{"formula": "trigonal YAlAs2", "sg": "P3m1, trigonal", "xc": "r2SCAN+rVV10", "enthalpy of formation [eV/atom]": -1.19}
{"formula": "monoclinic GaSe", "sg": "P21/c, monoclinic", "xc": "vdW-DF-cx", "crystallographic density Dx [g/cm³]": 5.49, "energy relative to competing phases [meV/atom]": 86, "expt.": "GaSe (phase not stated): density 5.03 g/cm³ (298 K)"}
{"formula": "monoclinic Fe3RhO6", "sg": "Cm, monoclinic", "xc": "r2SCAN+U", "magnetic moment [μ_B/atom]": 0.00}
{"formula": "orthorhombic CuAsTe", "sg": "Pnma, orthorhombic", "xc": "HSE06", "exothermicity of the O2 uptake reaction [eV per molecule]": 4.02, "relative mass taken up as O2 in the first step [%]": 7.3}
{"formula": "orthorhombic HoMnPS", "sg": "Pnma, orthorhombic", "xc": "r2SCAN+rVV10", "enthalpy of formation [eV/atom]": -1.52}
{"formula": "Mn4CoAu", "sg": "P42/mmc", "case": "(110) surface", "xc": "r²SCAN", "E_vac − EF [eV]": 4.51}
{"formula": "monoclinic Sc2Co3Ni5", "sg": "C2/m, monoclinic", "xc": "r²SCAN", "atomic volume [Å³ per atom]": 12.7}
{"formula": "trigonal SnO2", "sg": "P321, trigonal", "xc": "r2SCAN+rVV10", "atomic volume [Å³ per atom]": 11.8, "expt.": "SnO2 (P42/mnm): volume 11.91 Å³/atom (diffraction)"}
{"formula": "triclinic ScMo2N3", "sg": "P-1, triclinic", "xc": "r²SCAN", "atomic volume [Å³ per atom]": 10.4}
{"formula": "orthorhombic Ag3GaI4", "sg": "Cmcm, orthorhombic", "xc": "r2SCAN+rVV10", "crystallographic density Dx [g/cm³]": 5.85, "energy relative to competing phases [meV/atom]": 65, "E_coh [eV/atom]": 2.59}
{"formula": "orthorhombic Sr2Fe2O5", "sg": "Ima2, orthorhombic", "xc": "r2SCAN+U", "compression modulus [GPa]": 128}
{"formula": "hexagonal PbZr3O2", "sg": "P63/mmc, hexagonal", "xc": "r2SCAN+rVV10", "crystallographic density Dx [g/cm³]": 9.00, "energy relative to competing phases [meV/atom]": 336, "E_coh [eV/atom]": 6.24, "D(EF) [per eV per atom]": 0.58}
{"formula": "tetragonal TeClF3", "sg": "P41, tetragonal", "xc": "r2SCAN+rVV10", "magnetic moment [μ_B/atom]": 0.00}
{"formula": "tetragonal Sr2TiVN4(114) slab", "sg": "P4mm, tetragonal", "xc": "r²SCAN", "remark": "may be polar", "surface energy γ [J/m2]": 1.19}
{"formula": "orthorhombic Mn3B2", "sg": "Cmmm, orthorhombic", "xc": "r²SCAN", "highest magnetic moment on any atom [μB]": 3.17, "Js [T]": 0.00, "spin polarization ratio at the Fermi energy (absolute value) [%]": 0.00, "lowest energy among non-FM spin configurations, referenced to FM [meV per magnetic atom]": -65}
{"formula": "monoclinic Lu2MgHfO6", "sg": "P21/c, monoclinic", "xc": "r2SCANh", "enthalpy of formation [eV/atom]": -3.62}